First-principles data

Formula, Space group, System, Method, Computed electronic band gap [eV], experiment
NaIn2I3, Immm, "(001) surface, 14.3 Å film", GW (G₀W₀@PBEsol), 3.16, -
CaAuZn3, Cmcm, -, r2SCAN-L, 0.00, -
CrGeO4, I41md, -, TM, 0.00, -
yttrium platinum arsenide (YPt3As), "I4mm, tetragonal", "(100) surface plane, 8.0 Å slab", GGA-PBEsol, 0.00, -
AsTe, "Fm-3m, cubic", -, optB88-vdW, 0.00, -
zinc osmium fluoride (ZnOsF6), "P3, trigonal", -, DFT-LDA, 0.00, -
RhAuGa3 intermetallic, "C2/m, monoclinic", "(110) surface plane, 13.1 Å slab", HISS, 0.00, -
Ta3TiMo5 intermetallic, "Cm, monoclinic", -, SCAN+rVV10, 0.00, -
Pd2AuCu2, Cmcm, -, HSE, 0.00, -
K2TlVSe4, I-42m, "(001) surface, 19.1 Å film", HSE, 1.87, -
ZnPS3, "R-3, rhombohedral", "two-dimensional structure, 4L", BEEF-vdW, 2.05, "ZnPS3 (C2/m): optical gap 3.3 eV (taking the gap as direct, at room temperature, from a Tauc plot of absorption, on a single crystal)"
BaSrMg10Ni4 intermetallic, "C2/m, monoclinic", -, GGA-PBEsol, 0.00, -
Zr3Mn3Ge2Si, -, "slab model of the (10-10) surface, ~11 Å thick, indexed on the ordered crystal's axes, outermost Ge replaced by Ga", PBEsol+DMFT, 0.00, -
Hg3ZrSe2Br6, P21/c, "(001) surface, 13.5 Å film", GGA-PBEsol, 1.53, -
potassium platinum arsenide (K2PtAs2), "Cmcm, orthorhombic", "(100) surface plane, 6.3 Å slab", HISS, 1.07, -
LaCo2AsN, "Cmcm, orthorhombic", "(100) surface plane, 5.6 Å slab", PBEsol+DMFT, 0.00, "bulk LaCo2AsN (Cmcm): band gap 0 eV (metallic, no gap)"